Calculated properties

We ran r2SCAN+D3(BJ) on Zn2AuCu intermetallic in P4/mmm, #123 (keeping the Pt2AuCu lattice) and found that its electronic density of states near the Fermi level (within about 0.2 eV) is 0.261 states/eV per atom and its average electron speed at the Fermi level is 10.14 10⁵ m/s. We ran DFT-PBEsol on SrZnSn3 intermetallic in I4mm, #107 and found that its electronic density of states near the Fermi level (within about 0.2 eV) is 0.379 states/eV per atom, its Drude ħω_p (rms average over x, y and z) is 6.092 eV, its basal-plane Drude plasma energy ħω_p is 7.234 eV, its Drude ħω_p (c-axis component) is 2.587 eV, its directionally averaged resistivity–mean free path product is 14.29 10⁻¹⁶ Ω m² and its bulk resistivity × MFP, basal plane is 10.39 10⁻¹⁶ Ω m². We ran DFT-r2SCAN on La4Mg3Ga intermetallic in R-3m, #166 (+3% strain along [1-100], no Poisson relaxation) and found that its electronic density of states near the Fermi level (within about 0.2 eV) is 1.102 states/eV per atom, its total energy per atom referenced to zero strain is 6.202 meV atom⁻¹ and its stress along the uniaxial loading direction (positive for tension) is 2.041 GPa. When RuCuAl intermetallic in Cmcm, #63 is calculated with r2SCAN+rVV10, the electronic density of states near the Fermi level (within about 0.2 eV) is 0.712 states/eV per atom. We ran DFT-r2SCAN on YTi2Mn3 intermetallic in P4/mmm, #123 (remark: doubtful) and found that its electronic density of states near the Fermi level (within about 0.2 eV) is 1.052 states/eV per atom, its electron spin polarization in an energy window around E_F is -40.52 % and its largest atomic spin magnetic moment is 3.626 Bohr magnetons. When tantalum(II) oxide in R-3m, #166 (at a pressure of 16 GPa) is calculated with DFT-HSE06, the electronic density of states near the Fermi level (within about 0.2 eV) is 0.342 states/eV per atom and the average electron speed at the Fermi level is 9.755 10⁵ m/s. When ZrReS4 (zirconium rhenium sulfide) in Cm, #8 is calculated with r2SCAN+D3(BJ), the electronic density of states near the Fermi level (within about 0.2 eV) is 0.248 states/eV per atom. We ran DFT-HSE06 on ScGe in Pnma and found that its electronic density of states near the Fermi level (within about 0.2 eV) is 0.350 states/eV per atom. We ran DFT-PBEsol on TiNiSi4 (titanium nickel silicide) in P4/mmm, #123 ((100) biaxial strain, ε = +1.6%) and found that its electronic density of states near the Fermi level (within about 0.2 eV) is 0.353 states/eV per atom, its Drude ħω_p (rms average over x, y and z) is 4.125 eV, its directionally averaged resistivity–mean free path product is 15.53 10⁻¹⁶ Ω m², its total energy per atom referenced to zero strain is 6.332 meV atom⁻¹ and its mean biaxial stress (tension positive) is 4.352 GPa. When RuPb2 intermetallic in I4/mcm, #140 (at a pressure of 3 GPa) is calculated with OFR2, the electronic density of states near the Fermi level (within about 0.2 eV) is 0.824 states/eV per atom. When Zr5TaSi4 (zirconium tantalum silicide) in P4/m, #83 is calculated with DFT-HSE06, the electronic density of states near the Fermi level (within about 0.2 eV) is 0.497 states/eV per atom. We ran M06-SX on Ba2MgCu in R3m and found that its electronic density of states near the Fermi level (within about 0.2 eV) is 0.655 states/eV per atom and its average electron speed at the Fermi level is 5.174 10⁵ m/s. When Ag2CdVTe4 (silver cadmium vanadium telluride) in I-42m, #121 (-1.5% strain along [001], no Poisson relaxation) is calculated with DFT-PBEsol, the electronic density of states near the Fermi level (within about 0.2 eV) is 0.372 states/eV per atom, the electron spin polarization in an energy window around E_F is 98.93 %, the largest atomic spin magnetic moment is 1.190 Bohr magnetons, the total energy per atom referenced to zero strain is 1.098 meV atom⁻¹ and the stress along the uniaxial loading direction (positive for tension) is -0.822 GPa. We ran DFT (LDA) on Fe5Ni intermetallic in P4/mmm, #123 (remark: not the ground state) and found that its electronic density of states near the Fermi level (within about 0.2 eV) is 1.060 states/eV per atom, its electron spin polarization in an energy window around E_F is 5.80 % and its largest atomic spin magnetic moment is 2.365 Bohr magnetons. When Ti4NiAg intermetallic in Cmmm, #65 is calculated with WC, the electronic density of states near the Fermi level (within about 0.2 eV) is 0.709 states/eV per atom. When GaB3N2Sb2 in Imm2, #44 is calculated with r2SCAN+D3(BJ), the electronic density of states near the Fermi level (within about 0.2 eV) is 0.193 states/eV per atom. We ran MS0 on Pt3TeSSe4 in P3m1, #156 ((0001) biaxial strain, ε = -1%) and found that its electronic density of states near the Fermi level (within about 0.2 eV) is 0.160 states/eV per atom. As measured, unstrained Mn3Ge (Pm-3m) has an ordered moment of 0.87 μB (powder, for Mn, saturation magnetisation per Mn). When L12 Mn3Ge in Pm-3m (+2% biaxial strain in the (001) plane, other dimensions held) is calculated with HSEsol, the electronic density of states near the Fermi level (within about 0.2 eV) is 0.583 states/eV per atom, the electron spin polarization in an energy window around E_F is -54.77 % and the largest atomic spin magnetic moment is 4.317 Bohr magnetons. When TiRh2Zn intermetallic in P4/mmm, #123 is calculated with LDA (VWN)+SOC, the electronic density of states near the Fermi level (within about 0.2 eV) is 0.310 states/eV per atom and the average electron speed at the Fermi level is 2.492 10⁵ m/s. We ran r2SCAN+rVV10 on Ag2CuIn intermetallic in I4/mmm, #139 (keeping the Pd2CuIn lattice) and found that its electronic density of states near the Fermi level (within about 0.2 eV) is 0.239 states/eV per atom and its average electron speed at the Fermi level is 14.44 10⁵ m/s. We ran DFT-HSE06 on Au2GaSb (gold gallium antimonide) in R-3m, #166 and found that its electronic density of states near the Fermi level (within about 0.2 eV) is 0.365 states/eV per atom and its average electron speed at the Fermi level is 12.69 10⁵ m/s. When BaSrPt2Ge6 (barium strontium platinum germanide) in Amm2, #38 is calculated with optB86b-vdW, the electronic density of states near the Fermi level (within about 0.2 eV) is 0.328 states/eV per atom. When Mg2NiAu intermetallic in Fm-3m, #225 is calculated with DFT-PBEsol, the electronic density of states near the Fermi level (within about 0.2 eV) is 0.420 states/eV per atom, the average electron speed at the Fermi level is 8.180 10⁵ m/s, the modulus of rigidity (Hill average) is 28.62 GPa, the E_Hill is 78.17 GPa, the second-order elastic constant C11 is 105.2 GPa and the second-order elastic constant C12 is 92.86 GPa. When HfNiCuSi2 (hafnium nickel copper silicide) in I-4m2, #119 is calculated with SG4, the electronic density of states near the Fermi level (within about 0.2 eV) is 0.264 states/eV per atom. We ran WC on ScTiMn4 intermetallic in F-43m, #216 ((111) biaxial strain, ε = -1%) and found that its electronic density of states near the Fermi level (within about 0.2 eV) is 1.216 states/eV per atom, its electron spin polarization in an energy window around E_F is 32.52 % and its largest atomic spin magnetic moment is 0.727 Bohr magnetons. When Hf2AlSi2 (hafnium aluminum silicide) in Immm, #71 is calculated with DFT-HSE06, the electronic density of states near the Fermi level (within about 0.2 eV) is 0.348 states/eV per atom. When MnNi3S4 (manganese nickel sulfide) in P-43m, #215 (under biaxial strain of -2.25% in the (110) plane, other dimensions fixed) is calculated with v2-sregTM, the electronic density of states near the Fermi level (within about 0.2 eV) is 0.585 states/eV per atom. When Cu2In2SnSb (copper indium tin antimonide) in P-4m2, #115 is calculated with DFT-r2SCAN, the electronic density of states near the Fermi level (within about 0.2 eV) is 0.322 states/eV per atom, the Drude ħω_p (rms average over x, y and z) is 6.569 eV, the basal-plane Drude plasma energy ħω_p is 6.497 eV, the Drude ħω_p (c-axis component) is 6.712 eV, the directionally averaged resistivity–mean free path product is 12.60 10⁻¹⁶ Ω m² and the bulk resistivity × MFP, basal plane is 12.96 10⁻¹⁶ Ω m². When CuAuSn8 intermetallic in C222, #21 is calculated with DFT-HSE06, the electronic density of states near the Fermi level (within about 0.2 eV) is 0.402 states/eV per atom. We ran DFT-HSE06 on Hf3Si (hafnium silicide) in Pm-3m, #221 (remark: doubtful) and found that its electronic density of states near the Fermi level (within about 0.2 eV) is 0.524 states/eV per atom. When Cu2GeSe2Te in Imm2, #44 is calculated with r2SCAN-L, the electronic density of states near the Fermi level (within about 0.2 eV) is 0.063 states/eV per atom. When IrPtAl4 intermetallic in C2/m, #12 is calculated with HISS, the electronic density of states near the Fermi level (within about 0.2 eV) is 0.152 states/eV per atom.